Calculated properties

r²SCAN+rVV10 predicts that monoclinic Hf$_{2}$TeO$_{6}$ (space group P2$_{1}$/c, no. 14) has a theoretical band-gap energy of 3.59 eV.
DFT-r2SCAN gives cubic AlPO$_{4}$ (aluminium phosphate) (space group Fd$\bar{3}$m, no. 227) a theoretical band-gap energy of 5.64 eV. As measured, AlPO4 (phase not stated) has an optical gap of 8.1 eV.
r²SCAN+rVV10 predicts that NdAlBi2 (space group P21/m) (remark: 4f levels left out) has a theoretical band-gap energy of 0.00 eV.
r²SCANh predicts that monoclinic NaAgAl$_{2}$S$_{4}$ (space group Pc, no. 7) has a theoretical band-gap energy of 3.67 eV.
DFT-HSE06 gives rhombohedral Ba$_{2}$AsI (space group R$\bar{3}$m, no. 166) a theoretical band-gap energy of 1.91 eV.
DFT-HSE06 predicts that trigonal CaZn$_{2}$F$_{6}$ (space group P$\bar{3}$1m, no. 162) has a theoretical band-gap energy of 7.25 eV.
r²SCAN+rVV10 predicts that monoclinic GeTeSe$_{4}$ (space group Cm, no. 8) has a theoretical band-gap energy of 0.72 eV.
DFT-r2SCAN predicts that CsSrYAs2 (space group Cmc21) (no spin) has a theoretical band-gap energy of 1.26 eV.
DFT-HSE06 gives Tl5Gd3O12 (space group R-3) a theoretical band-gap energy of 1.63 eV.
DFT-r2SCAN predicts that orthorhombic Pd$_{2}$C (space group Pmmn, no. 59) has a theoretical band-gap energy of 0.00 eV.
DFT-r2SCAN predicts that ScTi3Mn4 (space group Im-3m) has a theoretical band-gap energy of 0.00 eV.
DFT-HSE06 gives tetragonal Cr$_{2}$ZrO$_{4}$ (space group I4$_{1}$/a, no. 88) a theoretical band-gap energy of 2.35 eV.
r²SCAN+U predicts that AlVO2(BO3) (space group P-1) has a theoretical band-gap energy of 0.65 eV.
DFT-HSE06 gives rhombohedral Be$_{4}$SiC$_{3}$ (space group R$\bar{3}$m, no. 166) a theoretical band-gap energy of 1.87 eV.
r²SCAN+rVV10 predicts that monoclinic CaHg$_{2}$O$_{3}$ (space group C2/c, no. 15) has a theoretical band-gap energy of 2.11 eV.
DFT-HSE06 predicts that rhombohedral K$_{2}$Ba$_{4}$Fe$_{4}$Sn$_{3}$O$_{17}$ (space group R32, no. 155) has a theoretical band-gap energy of 2.56 eV.
DFT-HSE06 predicts that InAl4N5 (space group P21) has a theoretical band-gap energy of 4.21 eV. Measurements on Al0.8In0.2N (alloy, P63mc) find a band gap of 4.24 eV (film, along c, 300 K, spectroscopic ellipsometry).
DFT-HSE06 gives monoclinic B$_{5}$C$_{38}$N$_{5}$ (space group Cm, no. 8) a theoretical band-gap energy of 0.33 eV.
DD-r²SCANH predicts that half-Heusler LiMgP (space group F-43m) has a theoretical band-gap energy of 2.63 eV. Measurements on LiMgP (F-43m) find a band gap of 2.43 eV (optical).
DFT-r2SCAN predicts that monoclinic SrSnO$_{2}$ (space group P2$_{1}$/c, no. 14) has a theoretical band-gap energy of 2.16 eV.
DFT-r2SCAN predicts that orthorhombic CaHfSe$_{3}$ (space group Pnma, no. 62) has a theoretical band-gap energy of 0.71 eV.
DFT-r2SCAN predicts that orthorhombic BiRu$_{2}$O$_{7}$ (space group I2$_{1}$2$_{1}$2$_{1}$, no. 24) has a theoretical band-gap energy of 0.00 eV.
r²SCAN+rVV10 gives triclinic Al$_{2}$MoSe$_{4}$ (space group P1, no. 1) a theoretical band-gap energy of 0.91 eV.
DFT-HSE06 gives orthorhombic MoH$_{2}$F$_{8}$ (space group Cmc2$_{1}$, no. 36) a theoretical band-gap energy of 5.42 eV.
DFT-HSE06 gives SrMgFe4O8 (space group P-31m) a theoretical band-gap energy of 4.79 eV.
r²SCANh gives monoclinic TiTa$_{2}$O$_{7}$ (space group C2/m, no. 12) a theoretical band-gap energy of 2.87 eV.
DFT-r2SCAN gives monoclinic Sc$_{2}$Ir$_{2}$B (space group P2/m, no. 10) a theoretical band-gap energy of 0.00 eV.
r²SCAN+rVV10 predicts that orthorhombic ZnSeF$_{6}$ (space group Pnma, no. 62) has a theoretical band-gap energy of 5.28 eV.
DFT-r2SCAN gives 2H-barium nickelate a theoretical band-gap energy of 1.66 eV.
DFT-HSE06 gives Mg3VO4 (space group Cmm2) a theoretical band-gap energy of 3.04 eV.
DFT-r2SCAN predicts that Ni3Ga2Ge (space group Immm) has a theoretical band-gap energy of 0.00 eV.
DFT-HSE06 gives orthorhombic LaY$_{2}$AlO$_{6}$ (space group Cmc2$_{1}$, no. 36) a theoretical band-gap energy of 6.01 eV.